Within an optimally tuned hybrid with spin-orbit coupling, HfMg₆O₈ [No. 225] is found to have a calculated Eg of 7.54 eV. Experiment gives Al2Sr3O6 (Pa-3) a band gap of 6.3 eV. Within r2SCAN+rVV10, Al₂Sr₃O₆ [No. 14] is found to have a calculated Eg of 3.35 eV. Within HSE, Cu2InGaS4 [I-42m] is found to have a calculated Eg of 1.45 eV. RbAsF₆ [No. 148] was studied in HSE, where its calculated Eg equals 8.33 eV. Within HSE, N₂O₄ [No. 204] is found to have a calculated Eg of 4.60 eV. As measured, Ge2Se3 (amorphous) has an optical gap of 1.8 eV. Within optB86b-vdW, Ge₂Se₃ [No. 166] is found to have a calculated Eg of 0.00 eV. Within HSE, In₃GeO₆ [No. 148] is found to have a calculated Eg of 1.79 eV. Sc₄SiTe₃ [No. 13] was studied in HSE, where its calculated Eg equals 0.00 eV. Within HSE, SnNa₂F₆ [No. 136] is found to have a calculated Eg of 7.67 eV. Within DD-RSH-CAM with spin-orbit coupling, Sn₃BaS₄ [No. 6] is found to have a calculated Eg of 1.26 eV. AlCd₂CuTe₄ [No. 121] was studied in r²SCAN, where its calculated Eg equals 1.30 eV. RbGe₂₆Te₂₇ [No. 225] (spin polarization neglected) was studied in HSEsol, where its calculated Eg equals 0.00 eV. GaSiO₃ [No. 162] was studied in DD-RSH-CAM with spin-orbit coupling, where its calculated Eg equals 7.10 eV. Within r2SCAN+U, SnTiO₄ [No. 113] is found to have a calculated Eg of 2.42 eV. PtNi₄Pa [No. 216] was studied in r²SCAN, where its calculated Eg equals 0.00 eV. In the lab, Ba0.25Sr0.75TiO3 (alloy, Pm-3m) shows a band gap of 3.4 eV (film, UV-vis spectrophotometry). BaSr3Ti4O12 [P4/mmm] was studied in HSE, where its calculated Eg equals 3.32 eV.